First-principles data

crystal, space group, case, measured, theory, cell volume per atom [Å³/atom]
ZnSe, -, at 3 gigapascals, ZnSe (F-43m) at ambient pressure: volume = 22.55 Å³/atom (diffraction), DFT (PBE), 22.5
Hf2CaSrO6, P4/mmm, -, -, DFT-LDA, 13.3
MoW, Cmme, at 6 gigapascals, -, EAM (force field), 15.5
chalcopyrite GaCuSe2, -, under biaxial strain of +2.4% in the (001) plane, "unstrained GaCuSe2 (I-42d): volume = 21.76 Å³/atom (293 K, diffraction)", PBE+D3(BJ), 22.4
NbTaCN, R3m, -, -, DFT (PBE), 11.1
NbTaSe3, P21/m, uniaxial strain ε = -1.5% along [010], -, PET-OMAD-S (machine-learned potential), 19.4
LuGaGe, Imma, -, -, MACE-MPA-0 (machine-learned potential), 19.7
CrHfCN, P3m1, -, -, PET-OMat-S (machine-learned potential), 10.2